We ran r²SCAN+U on Al1 In1 Ni2 O5 in C2 and found that its magnetic moment per atom is 0.00 μB per atom.
When Cr1 Fe2 P3 in P2_1/c is calculated with r²SCAN, the formation energy is -0.44 eV atom⁻¹.
When iron(II,III) oxide (Fe3O4) in R-3m is calculated with r²SCAN, the volume is 10.4 Å^3/atom. In experiments on Fe3O4 (Fd-3m), the volume is 10.57 Å³/atom (293 K, diffraction).
When Nb1 O6 Sr1 V1 in P2_1/c is calculated with r²SCAN, the formation energy is -2.98 eV atom⁻¹.
We ran r²SCAN+rVV10 on Sn3O5 in P21/c and found that its calculated direct band gap is 1.15 eV.
When γ-indium(III) selenide is calculated with HSE06+D3, the calculated band gap Eg is 1.97 eV. Experiment gives it a band gap of 1.81 eV (γ).
We ran r²SCAN on InWO3 in C2/c and found that its magnetic moment per atom is 0.00 μB per atom.
When Ir1 S3 Sc1 in R-3 is calculated with r²SCAN+rVV10, the formation energy is -1.30 eV atom⁻¹.
We ran r²SCAN+rVV10 on CPN3 in R-3m and found that its magnetic moment per atom is 0.00 μB per atom.
When the (021) Al4 Co1 Y1 surface in Cmcm (no spin) is calculated with r²SCAN, the workfunction is 3.72 eV.
When Ag5 K1 Te3 in P4_2/mnm is calculated with r²SCAN+rVV10, the volume is 25.5 Å^3/atom.
We ran r²SCAN on Al1 Mn1 Ni1 in Imma and found that its largest atomic magnetic moment is 3.87 μ_B, its saturation magnetization is 0.00 T, its spin polarization ratio at the Fermi energy (absolute value) is 0.00 % and its energy change from FM to the most stable non-FM ordering is -96.9 meV per magnetic atom.
When Au2 Mo1 O4 in C2/c is calculated with r²SCAN, the magnetic moment per atom is 0.00 μB per atom.
We ran r²SCAN+rVV10 on Ni2 Sb2 Se5 in Cm and found that its magnetic moment per atom is 0.00 μB per atom.
We ran r²SCAN on O4 Os1 Y1 in P2_1/c and found that its density ρ is 7.82 g/cm^3, its signed distance to the hull of all other phases (positive above) is -26 meV atom⁻¹ and its atomisation energy per atom is 6.27 eV atom⁻¹.
When Fe3 Pd5 in Cmmm is calculated with r²SCAN, the μ_0M (r2SCAN) is 1.19 T, the anisotropy field μ0H_A (self-consistent r2SCAN) is 0.4 T, the (BH)max upper limit (r2SCAN, self-consistent) is 244 kJ/m³ and the self-consistent r2SCAN magnetic hardness parameter is 0.40.
We ran diffusion Monte Carlo on cohesion (with LDA's fixed nodes) on Be4 C1 Ca1 N2 in P4/mmm and found that its E_coh (DMC) is 4.95 eV atom⁻¹.
We ran r²SCAN on CuAl2-type iron digermanide and found that its compression modulus is 118 GPa.
We ran r²SCAN on Nb2 Pd1 Sn2 in Pnma (remark: the magnetic order is undecided) and found that its magnetic moment per atom is 0.10 μB per atom.
When RhRu2O6 in C2/m (no spin) is calculated with r²SCAN, the density ρ is 7.27 g/cm^3, the atomisation energy per atom is 4.94 eV atom⁻¹ and the density of states at the Fermi level is 0.76 per eV per atom.
When Mo15 S19 in P6_3/m is calculated with r²SCAN+DMFT at 600 K with a fixed double counting, paramagnetic, the energy gap from paramagnetic DMFT is 0.0 eV, the DMFT mass enhancement 1/Z is 1.10, the γ per formula unit (DMFT) is 42.2 mJ/(mol K²), the max. local √⟨m_z²⟩ (DMFT) is 1.73 μ_B and the maximum persistent local magnetic moment along one axis in the paramagnetic state (DMFT) is 0.13 μ_B.
We ran HSE on Er1 Ni2 O5 Sc1 in P2/c (remark: 4f levels left out) and found that its calculated band gap Eg is 4.53 eV.
When Al2 O6 Se1 in P4_2/mnm is calculated with HSE, the volume is 8.8 Å^3/atom.
We ran r²SCAN+rVV10 on simple cubic bismuth (no spin) and found that its volume is 33.8 Å^3/atom. Experiment gives Bi (R-3m) a volume of 35.38 Å³/atom (diffraction).